| crystal | symmetry | system | functional | remark | result | experimental value |
|---|---|---|---|---|---|---|
| As2SO6 | #18 | - | r2SCAN+rVV10 | - | atomic volume 13.9 Å^3/atom | volume = 14.31 Å³/atom (diffraction) |
| InGaZnO4 | #10 | Li_Zn-Li_Zn complex, ordered alloy | r²SCAN | - | lowest obtained energy ΔE_min at 4.61 Å defect spacing and charge -2, measured from the closest-pair configuration -0.10 eV; lowest obtained energy ΔE_min at 4.68 Å defect spacing and charge -2, measured from the closest-pair configuration -0.08 eV | - |
| Sr2AlNbO6 | #225 | La_Sr | HSE | further charges may be stable | (1+/0) CTL above the VBM 4.12 eV; (1+/0) CTL below the CBM 0.39 eV | - |
| (101)-oriented CaY2O4 surface | #62 | O (out of YO) termination above O, Y (out of YO) and Ca | r²SCAN | - | occupied surface-state energy relative to the VBM 0.36 eV; lowest empty surface level below the bottom of the conduction band 0.20 eV; tensile surface stress τ averaged over in-plane directions 1.5 N/m | - |
| (100)-oriented GeSe2 surface | #43 | half a plane of Ge termination above Se, from the bulk band edges | HSE | - | ionisation energy 6.57 eV | - |
| ordered Mg0.5Cd0.5Te | #160 | In_Cd, Δμ at the growth limit of lowest defect ΔH_f | r2SCAN+rVV10 with HSE06 band edges | - | defect formation energy at the valence band maximum (q = +1) -0.98 eV; defect formation energy at the valence band maximum (q = -1) 2.91 eV | - |
| monazite-type SrSeO4 | - | Sr_i, at the chemical potentials of the host's decomposition phases | r2SCAN with HSE06 band edges | further charges may be stable | ΔH_f (E_F = E_VBM + E_g/2) 2.71 eV | - |
| Ni3PdSi4 | P21/m | (100) surface, ending in half a plane of Si over Si, Ni2Pd2, Si, Si and 2 Si | r²SCAN | - | workfunction 4.80 eV | - |